Computed values

Cd3Mg2Se4Te in Imm2; TM; cell volume per atom 28.4 A^3/atom
B-type scandium oxide, 3 GPa; DFT-HSE06; cell volume per atom 10.9 A^3/atom; vs measured: Sc2O3 (Ia-3) at ambient pressure: volume = 11.92 Å³/atom (diffraction)
cubic CaSiO3 perovskite in Pm-3m, at 6 GPa; DFT-HSE06; cell volume per atom 8.9 A^3/atom; vs measured: CaSiO3 (P-1) at ambient pressure: volume = 13.23 Å³/atom (diffraction)
CeNi2P2 in I4/mmm, -1.6% biaxial strain in the (100) plane; DFT-PBEsol; cell volume per atom 13.8 A^3/atom
MoNbAs3 in C2/m, -0.8% equibiaxial strain in (100); PET-OMAD-S (machine-learned potential); cell volume per atom 17.6 A^3/atom
VNiSi3 in P2/m; DFT-PBEsol; cell volume per atom 13.7 A^3/atom
Cs2AuBi in Cmcm, -1.5% equibiaxial strain in (001); DFT-r2SCAN; cell volume per atom 44.0 A^3/atom
tetragonal strontium titanate; DFT-HSE06; cell volume per atom 11.8 A^3/atom; vs measured: volume = 11.84 Å³/atom (diffraction)
InTe in Pm-3m; SCAN; cell volume per atom 28.2 A^3/atom; vs measured: InTe (Fm-3m): volume = 29.22 Å³/atom (diffraction)
Ti2S3 (titanium(III) sulfide) in R-3, +3% uniaxial deformation along [11-20]; DFT-r2SCAN; cell volume per atom 18.0 A^3/atom
Co3AgAl4 in P4/mmm, 1.5 GPa; AM05; cell volume per atom 12.3 A^3/atom
YScO4 in Cm, -0.5% equibiaxial strain in (001); SevenNet-0 (machine-learned potential); cell volume per atom 12.0 A^3/atom
cubic CsPbBr3 in Pm-3m, -4.5% uniaxial strain along [001]; DFT-r2SCAN; cell volume per atom 40.4 A^3/atom; vs measured: unstrained CsPbBr3 (Pm-3m): volume = 40.45 Å³/atom (diffraction)
LaRh2P in Cmmm; MACE-MPA-0 (machine-learned potential); cell volume per atom 18.5 A^3/atom
In4AlN3Sb2 in Cm; DFT-r2SCAN; cell volume per atom 20.7 A^3/atom
Ba4Hf3SnO12 in P4/mmm; DFT-r2SCAN; cell volume per atom 14.4 A^3/atom
Mg3Zn3Se4Te2 in P3m1; r2SCANh; cell volume per atom 26.4 A^3/atom
Y3MnAl3SiGe in P-6, AFM, alternating (10-11) planes; DFT-PBEsol; cell volume per atom 19.0 A^3/atom
Ti4CoCu3 in I4mm, -0.8% equibiaxial strain in (001); DFT-PBEsol; cell volume per atom 13.5 A^3/atom
VSeTe in P3m1; r2SCAN+rVV10 (remark: doubtful); cell volume per atom 23.2 A^3/atom
HoNi3B2 in P6/mmm; DFT-PBEsol (remark: not the ground state); cell volume per atom 10.8 A^3/atom
BaCaZn2 in R3m; vdW-DF-cx; cell volume per atom 31.1 A^3/atom
TaAl8 in I4/mmm; DFT-PBEsol; cell volume per atom 16.1 A^3/atom
Na2Te5 in C2/m; PET-MAD-S 1.6 (machine-learned potential); cell volume per atom 33.5 A^3/atom
Ti6Bi2O in C2/m; DFT-HSE06; cell volume per atom 17.1 A^3/atom
MnFe3C4 in Pmm2; DFT-PBEsol; cell volume per atom 7.5 A^3/atom
CeIr3B in Pm-3m; SevenNet-l3i5 (machine-learned potential); cell volume per atom 15.7 A^3/atom
Nb3Ir in Pm-3n; DFT-HSE06; cell volume per atom 16.8 A^3/atom; vs measured: volume = 16.89 Å³/atom (diffraction)
CrIr2 in C2/m; DFT-HSE06; cell volume per atom 13.0 A^3/atom
MnPd4Ni in P-1; DFT-PBEsol; cell volume per atom 13.7 A^3/atom
La3YAl2O9 in P3m1; DFT-r2SCAN; cell volume per atom 13.6 A^3/atom
C10Br8 in P21/c; rVV10; cell volume per atom 21.0 A^3/atom; vs measured: C10Br8 (Pbcn): volume = 20.44 Å³/atom (100 K, diffraction)